First-principles data

MACE-MPA-0 (machine-learned potential) run on MoWO6 (P4mm) (remark: without LO-TO splitting) finished: maximum zone-center phonon frequency (no LO-TO splitting) = 964 cm^-1
PET-OMat-S (machine-learned potential) run on hexagonal silver nickelate (P63/mmc) finished: V/N = 12.0 A^3/atom [expt.: AgNiO2 (R-3m): volume = 11.45 Å³/atom (diffraction)]
PET-OMat-S (machine-learned potential) run on InScN2 (R-3m) finished: arithmetic mean of the Voigt and Reuss shear moduli = 94.39 GPa, Young's modulus (Voigt–Reuss–Hill average) = 240.3 GPa, elastic constant C11 = 342.0 GPa, elastic constant C12 = 107.1 GPa, elastic constant C13 = 92.46 GPa, elastic constant C33 = 320.2 GPa
PET-OMat-S (machine-learned potential) run on wurtzite magnesium telluride (P63mc) finished: arithmetic mean of the Voigt and Reuss shear moduli = 11.84 GPa, Young's modulus (Voigt–Reuss–Hill average) = 31.75 GPa, elastic constant C11 = 50.74 GPa, elastic constant C12 = 28.32 GPa, elastic constant C13 = 21.51 GPa, elastic constant C33 = 55.04 GPa
DFT (PBEsol) run on MoReW2O8, nanosheet, +0.75% in-plane biaxial strain finished: calculated bandgap energy = 0.00 eV
DFT (PBEsol) run on Ge6Si5C (P3m1) finished: theoretical density = 4.117 g cm⁻³, average nearest-neighbor distance = 2.296 Å, lattice parameter along the a axis = 3.801 Å, unit-cell edge length c = 18.96 Å, mean first-shell distance ⟨R⟩ for the Ge site = 2.368 Å
DFT (PBE) run on SnGe3S2Se2 (Imm2) finished: directionally averaged hole effective mass (harmonic mean) = 0.139 mₑ
Stillinger-Weber (force field) run on ZnS (P63mc), +0.8% biaxial strain in the (0001) plane finished: strain energy per atom = 0.800 meV/atom, average in-plane normal stress (+ tensile, − compressive) = 0.769 GPa